At the DFT-PBE level, RbInTe2 (rubidium indium telluride) (I4/mcm) shows a calculated band gap of 1.14 eV.
According to PBE+D3(BJ), WMo2VTe8 (tungsten molybdenum vanadium telluride) (Pm) ((001) in-plane biaxial strain of +1%) has a lattice constant a of 6.383 Å, a lattice constant b of 3.504 Å, a lattice constant c of 13.00 Å, a density of 8.289 g/cm³, a mean distance to the nearest neighbour of 2.718 Å and a shortest distance from Te to its first shell of neighbours of 2.657 Å.
At the DFT (r2SCAN) level, MnNi3 intermetallic (P-6m2) (remark: doubtful) shows a volume of 11.6 Å³/atom. Measurements on MnNi3 (Pm-3m) find a volume of 11.60 Å³/atom (diffraction).
At the DFT-PBEsol level, Ba2SrHf3O9 (barium strontium hafnium oxide) (P-3m1) (remark: doubtful: it includes the strain energy of another functional's geometry) shows a formation energy of -3.51 eV/atom.
According to DFT-PBEsol, Mn3SSe2 (C2/m) (+1.5% biaxial strain in the (010) plane) has a lattice constant a of 6.450 Å, a lattice constant b of 10.97 Å, a lattice constant c of 3.721 Å, a density of 5.458 g/cm³, a mean distance to the nearest neighbour of 2.567 Å and a shortest distance from S to its first shell of neighbours of 2.507 Å.
At the DFT (r2SCAN) level, GaAl2P3 (I-4m2) (on the lattice of GaAl2As3) shows a bulk modulus of 53 GPa.
At the DFT-PBE level, HfTiN (hafnium titanium nitride) (Pmn21) (uniaxial strain ε = +2.4% along [010]) shows a lattice constant a of 3.135 Å, a lattice constant b of 5.332 Å, a lattice constant c of 5.044 Å, a density of 9.469 g/cm³, a mean distance to the nearest neighbour of 2.143 Å and a shortest distance from Hf to its first shell of neighbours of 2.229 Å.
At the AM05 level, SrBaRu2O6 (strontium barium ruthenium oxide) (Fm-3m) (external pressure of 8 GPa) (remark: doubtful) shows a volume of 11.9 Å³/atom.
At the DFT-PBEsol level, Au3Ag2Cu2Al2 intermetallic (P3m1) shows a formation energy of -0.17 eV/atom.
At the MACE-MPA-0+D3(BJ) (machine-learned potential) level, Cd5Zn3Te8 (Cm) shows a formation energy of -0.36 eV/atom.
According to DFT (r2SCAN), Mg10TlAl (C2) (on the lattice of Mg10TlIn) has a density of states within about 0.4 eV of the Fermi level of 0.369 states/eV per atom.
At the DFT-PBEsol level, Cs2LuAgI6 (Fm-3m) (+0.75% shear strain between [110] and [001]) shows an energy relative to the unstrained cell of 0.060 meV/atom and a shear stress of 0.059 GPa.